Computed values

formula  space group  case  experiment  method  remark  magnetic moment per atom [μB/atom]
CrSiTe<sub>3</sub>  R-3, no. 148  -  saturation moment per atom 0.6 μB (layered van der Waals honeycomb, single crystal, 2 K, isothermal magnetization)  LDA  -  0.6
Ti<sub>11</sub>VO<sub>24</sub>  Pmm2, no. 25  -  -  r²SCAN  -  0.0
Fe<sub>2</sub>PtNi<sub>9</sub>  Cmmm, no. 65  uniaxial strain ∥ [100]: +1.6%, transverse dimensions constant  -  PBEsol  -  1.0
Li<sub>2</sub>CoCl<sub>4</sub>  Cmmm, no. 65  -4.5% equibiaxial strain in (001)  unstrained Li2CoCl4 (Cmmm): saturation moment per atom 0.34 μB (powder, in a saturating field, 2.5 K, SQUID magnetisation at 70 kOe)  HSE06  -  0.4
VH<sub>2</sub>  Fm-3m, no. 225  with the lattice vectors of TiH<sub>2</sub>  -  LDA  -  0.0
CeRuPO  P4/nmm  at 20 GPa  CeRuPO (P4/nmm): net moment 0.107 μB/atom (the saturation moment along c, smaller than in the basal plane, at 2 K, by magnetisation measurements, on a single crystal)  PBE  doubtful: the run may have ended in a false, metastable or unconverged electronic or spin state  0.0
D022 Mn<sub>3</sub>Ga  -  -  saturation moment per atom 0.25 μB (tetragonal D0_22, approximate value)  LDA  -  0.2
MnNb<sub>2</sub>O<sub>6</sub>  P4<sub>2</sub>/mnm, no. 136  uniaxial strain ∥ [110]: +1.6%, transverse dimensions constant  -  PBEsol  -  0.6
Fe<sub>3</sub>PtB<sub>2</sub>  Fmm2, no. 42  -  -  AM05  -  1.0
NiO  -  sheet, -1% biaxial strain in its plane  -  MS2  -  0.6
L10 FeNi  P4/mmm  -3% uniaxial strain along [110]  unstrained Fe0.5Ni0.5 (alloy, Fm-3m): saturation moment per atom 1.69 μB (experimental value quoted from Swartzendruber et al.)  LDA  -  1.5
Fe<sub>6</sub>Co<sub>5</sub>Pt  Pmmm, no. 47  -  -  PBEsol  -  2.1
Pt<sub>5</sub>Ni<sub>3</sub>  Cmm2, no. 35  -1% equibiaxial strain in (100)  -  PBE  -  0.5
Ag<sub>3</sub>Cr<sub>2</sub>NiO<sub>6</sub>  C2/m, no. 12  -  -  r²SCAN  -  0.6
Co<sub>5</sub>Ni  P2/m, no. 10  +1.5% biaxial strain parallel to (001), zero out-of-plane strain  -  PBEsol  -  1.5
Fe<sub>3</sub>NiN  Pm-3m, no. 221  +1.5% uniaxial strain parallel to [110]  unstrained Fe3NiN (Pm-3m): saturation moment per atom 1.44 μB  LDA  -  1.2